First-principles data

compound & space group & case & experiment & theory & remark & result \\
\hline
cubic neodymium hexaboride & Pm$\bar{3}$m & - & ordered moment 1.74 μB (for Nd, roughly) & PBEsol & - & near-E$_{F}$ spin polarization 92.30 %; max. atomic spin moment m$_{s}$ 3.284 μB \\
tetragonal N5 Ti3 V1 Zr1 & I4mm & - & - & r2SCAN & - & magnetization M 0.17 Bohr magnetons per atom \\
monoclinic Al5 Ni2 & C2/m & neutral Al-on-Ni antisite (Al$_{Ni}$), Ni-rich limit, 28-atom supercell & - & PET-OMat-S (machine-learned potential) & - & E$_{form}$ 2.17 eV \\
Ba3Al3SiGe2 & R32 & (10-10) surface, 4.4 Å film & - & PBEsol & doubtful & WF 2.16 eV \\
zinc-blende ZnS & F-43m & (110) surface, 7.7 Å film & electron affinity 3.8 eV ((110) face, photoemission ionisation energy minus band gap) & RPBE & - & conduction band minimum below the vacuum level 3.52 eV \\
ZrN & P63/mmc & - & - & PBE & - & density of states N(E) averaged over approximately E$_{F}$ ± 0.4 eV 0.267 states/eV per atom \\
Pb2ZrSnO6 & Fm-3m & - & - & PBE & - & electron band mass 0.29 m₀ \\
tetragonal Cu2 O2 Sr1 & I4$_{1}$/amd & - & a = 5.48, c = 9.82 Å, density 5.54 g/cm³ (single crystal, X-ray density, X-ray diffraction) & PBEsol & - & unit-cell parameter a 5.419 Å; lattice parameter c 9.779 Å; density ρ 5.706 g/cm^3; average nearest-neighbour interatomic distance 1.953 Å; mean separation ⟨d⟩ between strontium and its 6 closest neighbors 2.617 Å \\